First-principles data

GLLB-SC predicts that ordered GeS0.5Te0.5 (Cm) (-3% uniaxial strain along [010]) has a calculated Eg^dir of 0.664 eV.

GW (G0W0 from PBE) predicts that WTe2 (R3m) has a calculated Eg^dir of 1.347 eV.

DFT (LDA) predicts that Hf3S4Se2 (P-3m1) (+1% biaxial strain in the (0001) plane) (remark: doubtful: the gap is so narrow that the bands may be crossed or inverted) has a calculated Eg^dir of 0.865 eV.

DFT (PBEsol) predicts that ScGaB2N4 (Amm2) (+0.5% uniaxial strain along [010]) has a calculated Eg^dir of 1.921 eV.

GW (G0W0 from PBE) gives 4H-GeC (-2% biaxial strain in the (0001) plane) a calculated Eg^dir of 4.428 eV.

HSE06@PBE predicts that Ga3As2Sb (Imm2) (-2% biaxial strain in the (100) plane) has a calculated Eg^dir of 0.906 eV.

DFT (PBEsol) predicts that ZrSi2O6 (C222) (-2.4% biaxial strain in the (001) plane) has a calculated Eg^dir of 5.162 eV.

GW (G0W0 from PBE) gives RbAsF6 (R-3) (on the lattice of KAsF6) a calculated Eg^dir of 9.810 eV.

hybrid DFT (HSE06) gives Sr3HfZr2O9 (P4/mmm) a calculated Eg^dir of 5.340 eV.

LAK predicts that a two-dimensional (2D) nanosheet of ordered SnS0.5Se0.5 has a calculated Eg^dir of 1.501 eV.

HSE06@PBE predicts that LuTaO4 (P-4m2) has a calculated Eg^dir of 4.874 eV.

DFT (r2SCAN) predicts that HfZrO4 (R-3m) has a calculated Eg^dir of 4.212 eV.

hybrid DFT (HSE06) predicts that ordered Hg0.5Cd0.5S0.5Te0.5 (P-4m2) (on the lattice of HgZnSTe) has a calculated Eg^dir of 0.671 eV.

PBE+D3(BJ) predicts that ordered W0.5Mo0.5Se1.5Te0.5 (P3m1) has a calculated Eg^dir of 0.972 eV.

hybrid DFT (HSE06) gives HfSnO4 (P4/nbm) a calculated Eg^dir of 4.727 eV.

HSE06@PBE gives Mg2Cd3ZnTe6 (C222) (+0.5% uniaxial strain along [100]) a calculated Eg^dir of 1.980 eV.

PBE0@PBE predicts that ordered Cd0.5Zn0.5S (P3m1) (+2.4% biaxial strain in the (10-10) plane, other dimensions held) has a calculated Eg^dir of 2.727 eV.

DFT (r2SCAN) predicts that ordered Mg0.2Zn0.8O (R3m) has a calculated Eg^dir of 1.440 eV. As measured, Mg0.2Zn0.8O (alloy, Fm-3m) has a smallest direct gap of 4.73 eV (film, abstract says band gap).

hybrid DFT (HSE06) gives MgHgZnS3 (P3m1) (-2.4% biaxial strain in the (0001) plane, other dimensions held) a calculated Eg^dir of 2.073 eV.

hybrid DFT (HSE06) predicts that a two-dimensional (2D) nanosheet of Sn2NBr has a calculated Eg^dir of 1.012 eV.

WC gives ScYAlN3 (P3m1) (on the lattice of ScInAlN3) (remark: doubtful: the gap is so narrow that the bands may be crossed or inverted) a calculated Eg^dir of 1.285 eV.

HSE06@PBE predicts that α-SnCN2H5I3 (Amm2) has a calculated Eg^dir of 0.901 eV.

HSE06@PBE predicts that Na3Ta2NbO9 (P-3m1) has a calculated Eg^dir of 4.033 eV.

HSE06@PBE predicts that SnGeSiN4 (Pm) (-0.5% uniaxial strain along [100]) has a calculated Eg^dir of 3.008 eV.

GFN1-xTB (tight binding) gives ordered Hf0.25Ti0.75O2 (C2/m) (-1% biaxial strain in the (100) plane) a calculated Eg^dir of 1.409 eV.

DFT (LDA) predicts that ordered In0.5Al0.5Sb (P-4m2) (at 2 GPa) has a calculated Eg^dir of 0.862 eV.

DFT (PBE) gives β-Si3N4 (started as P63) a calculated Eg^dir of 4.448 eV. Experimentally, Si3N4 (γ, spinel, Fd-3m) has a band gap of 5.05 eV.

HSE06@PBE gives ordered InGa0.5Al0.5O3 (P-6m2) (+0.5% biaxial strain in the (0001) plane) a calculated Eg^dir of 3.724 eV.

HSE06@PBE gives 2H-WSSe (P6_3mc) (+2% biaxial strain in the (0001) plane) a calculated Eg^dir of 1.946 eV. In experiments on WSSe (alloy, P63/mmc), the optical gap is 1.77 eV (1 layer, micro-photoluminescence peak).

hybrid DFT (HSE06) predicts that HfGeO4 (P-4m2) has a calculated Eg^dir of 2.649 eV.

hybrid DFT (HSE06) gives γ-HMnO2 (P2_1/c) a calculated Eg^dir of 3.336 eV and a maximum site-projected spin moment of 3.763 Bohr magnetons.

PBEsol0 gives CsLiPb2Cl6 (P4/mmm) (at 3 GPa) a calculated Eg^dir of 3.565 eV.